First-principles data

DFT-r2SCAN gives Ni2AgIn (Fm-3m) an average volume per atom of 14.3 Å³ per atom.

DFT-PBEsol gives Sn3STe2 (P-3m1) an average volume per atom of 28.4 Å³ per atom.

Experiment gives TaSiAs (P4/nmm) a volume of 16.03 Å³/atom (diffraction). DFT-PBEsol gives TaSiAs (P4/nmm) an average volume per atom of 15.8 Å³ per atom.

In experiments on unstrained Pt2Si (I4/mmm), the volume is 15.49 Å³/atom (diffraction). DFT-PBE gives α-diplatinum silicide (ε_biax = -0.5% in the (001) plane) an average volume per atom of 15.9 Å³ per atom.